We ran GFN1-xTB (tight binding) on the C_{B} defect in tetragonal BAs (boron monoarsenide) (space group I4̄m2, #119) (doped with 25% carbon and biaxially strained by -0.8% in the (001) plane) and found that its calculated largest energy gap near the Fermi level is 0.977 eV and its calculated energy gap between occupied and unoccupied states is 0.000 eV. Experiment gives undoped BAs (cubic (zinc blende), F-43m) a band gap of 1.82 eV (single crystal, 300 K, UV-visible absorption).
We ran DFT-PBE on the neutral Al_{Nb} defect in orthorhombic ordered AlTa₀.₅Nb₀.₅O₄ (space group Pnc2, #30) (48-atom simulation cell) and found that its calculated largest energy gap near the Fermi level is 2.748 eV and its calculated energy gap between occupied and unoccupied states is 0.000 eV.
When the neutral Va_{O} defect (site 2 of 4) in hexagonal Al₅HO₈ (space group P6₃mc, #186) (28-atom simulation cell) is calculated with PBE0, the calculated largest energy gap near the Fermi level is 4.788 eV and the calculated energy gap between occupied and unoccupied states is 4.788 eV.
When the neutral Va_{O} defect (site 2 of 3) in orthorhombic ordered Sn₀.₇₅Ge₀.₂₅O₂ (space group Cmmm, #65) (24-atom simulation cell) is calculated with HSE06@PBE, the calculated largest energy gap near the Fermi level is 2.676 eV and the calculated energy gap between occupied and unoccupied states is 2.676 eV.
We ran HSE06@PBE on trigonal Ge₃N₄ (trigermanium tetranitride) (space group P31c, #159) and found that its calculated largest energy gap near the Fermi level is 3.756 eV and its calculated energy gap between occupied and unoccupied states is 3.756 eV.
When the neutral Va_{O} defect (site 2 of 4) in orthorhombic Ge₂HfO₈Sn (space group Cmm2, #35) (24-atom simulation cell) is calculated with DFT (LDA), the calculated largest energy gap near the Fermi level is 1.063 eV and the calculated energy gap between occupied and unoccupied states is 1.063 eV.
When the neutral Va_{Hf} defect in ferroelectric orthorhombic hafnium(IV) oxide (24-atom simulation cell) is calculated with HSE03, the calculated largest energy gap near the Fermi level is 3.269 eV, the calculated energy gap between occupied and unoccupied states is 0.813 eV, the total magnetic moment per cell is 4 Bohr magnetons and the maximum spin magnetic moment on a single atom is 0.767 Bohr magnetons. Measurements on undoped HfO2 (monoclinic, P21/c) find a band gap of 5.7 eV.
When the neutral Va_{Bi} defect (site 6 of 6) in trigonal Bi₃Se₂Te (space group P3m1, #156) (36-atom simulation cell) is calculated with r2SCAN+D4, the calculated largest energy gap near the Fermi level is 0.260 eV and the calculated energy gap between occupied and unoccupied states is 0.000 eV.
When Zn substituting for Ga (next to 1 Ga and 3 Te) in Ga2TeS (space group P-6m2) (under +1.5% of biaxial strain in the (0001) plane (on the ordered crystal's own axes), 6.25% Zn) is calculated with DFT (LDA), the calculated largest energy gap near the Fermi level is 0.312 eV and the calculated energy gap between occupied and unoccupied states is 0.000 eV.
We ran PBEsol+D3(BJ) on the neutral Va_{P} defect in CuPt-ordered GaP₀.₅As₀.₅ (space group R3m, #160) (28-atom simulation cell) and found that its calculated largest energy gap near the Fermi level is 0.527 eV and its calculated energy gap between occupied and unoccupied states is 0.000 eV. As measured, undoped GaP0.5As0.5 (alloy, F-43m) has a band gap of 2.0 eV (300 K).
When the neutral Va_{In} defect (site 1 of 2) in trigonal ordered In₀.₅Ga₀.₅N (space group P3m1, #156) (32-atom simulation cell) is calculated with HSE06+D3(BJ), the calculated largest energy gap near the Fermi level is 0.683 eV, the calculated energy gap between occupied and unoccupied states is 0.441 eV, the total magnetic moment per cell is 3 Bohr magnetons and the maximum spin magnetic moment on a single atom is 0.507 Bohr magnetons. Experimentally, In0.5Ga0.5N (alloy, wurtzite, P63mc) has a band gap of 1.75 eV (film, 295 K, optical absorption).
We ran DFT-PBE on the neutral Nᵢ defect in tetragonal ordered Ge₂.₅Si₀.₅N₄ (space group I4̄, #82) (28-atom simulation cell) and found that its calculated largest energy gap near the Fermi level is 0.227 eV and its calculated energy gap between occupied and unoccupied states is 0.223 eV.
When the neutral Va_{Mg} defect in orthorhombic MgTe₃Zn₂ (space group Imm2, #44) (30-atom simulation cell) is calculated with DFT (LDA), the calculated largest energy gap near the Fermi level is 1.329 eV and the calculated energy gap between occupied and unoccupied states is 0.000 eV.
When the B_{Be} defect in monoclinic BeBr₂ (beryllium dibromide) (space group C2/c, #15) (1 in every 10 substituted) is calculated with PBE+D3(BJ), the calculated largest energy gap near the Fermi level is 2.848 eV and the calculated energy gap between occupied and unoccupied states is 0.860 eV.
We ran HSE03 on the Ag_{Ca} defect in tetragonal CaF₄Mg (space group P4/mmm, #123) (1 in every 4 substituted) (remark: doubtful: the cells may be in different spin or electronic states, so their differences needn't come from the stated change) and found that its calculated largest energy gap near the Fermi level is 5.078 eV, its calculated energy gap between occupied and unoccupied states is 1.809 eV and its maximum spin magnetic moment on a single atom is 0.708 Bohr magnetons.
When a neutral Xe interstitial in BeCd3Zn2S6 (space group P3m1) (36-atom cell) is calculated with DFT-PBEsol, the calculated largest energy gap near the Fermi level is 1.002 eV and the calculated energy gap between occupied and unoccupied states is 1.002 eV.
When the neutral In_{Al} defect in monoclinic ordered Sc₀.₂₅In₀.₂₅Ga₀.₂₅Al₀.₂₅N (space group P2/m, #10) (32-atom simulation cell) is calculated with DFT-PBEsol, the calculated largest energy gap near the Fermi level is 1.894 eV and the calculated energy gap between occupied and unoccupied states is 1.894 eV.
When the As_{Se} defect in sulvanite-type copper vanadium selenide (25% As doping) is calculated with DFT (LDA), the calculated largest energy gap near the Fermi level is 0.693 eV and the calculated energy gap between occupied and unoccupied states is 0.000 eV.
We ran DFT-HSE06 on As substituting for S (site 3 of 4) in Sb4S4BrI3 (space group Pm) (1 in 8) and found that its calculated largest energy gap near the Fermi level is 1.133 eV, its calculated energy gap between occupied and unoccupied states is 0.260 eV and its maximum spin magnetic moment on a single atom is 0.185 Bohr magnetons.
We ran DFT (LDA) on the neutral Se_{Sn} defect in trigonal S₃SeSnTi (space group P3m1, #156) (24-atom simulation cell) and found that its calculated largest energy gap near the Fermi level is 0.236 eV and its calculated energy gap between occupied and unoccupied states is 0.236 eV.
When Zn6S2SeTe3 (space group P3m1) is calculated with DFT-r2SCAN, the calculated largest energy gap near the Fermi level is 0.811 eV and the calculated energy gap between occupied and unoccupied states is 0.811 eV.
When the Ge_{B} defect in rhombohedral B₂CdO₆Zr (space group R3̄, #148) (1 in every 8 substituted) is calculated with vdW-DF-cx, the calculated largest energy gap near the Fermi level is 1.946 eV and the calculated energy gap between occupied and unoccupied states is 0.505 eV.
We ran DFT-PBE on the neutral Va_{Se} defect in trigonal ordered HgS₀.₅Se₀.₅ (space group P3m1, #156) (-3% biaxial strain in the (0001) plane, 36-atom supercell) and found that its calculated largest energy gap near the Fermi level is 0.207 eV and its calculated energy gap between occupied and unoccupied states is 0.207 eV.
When the Ga_{Si} defect (site 2 of 2) in monoclinic ordered Ge₁.₅Si₁.₅N₄ (space group C2, #5) (1 in every 6 substituted) is calculated with DFT-HSE06, the calculated largest energy gap near the Fermi level is 3.538 eV, the calculated energy gap between occupied and unoccupied states is 0.000 eV, the total magnetic moment per cell is 1 Bohr magnetons and the maximum spin magnetic moment on a single atom is 0.084 Bohr magnetons.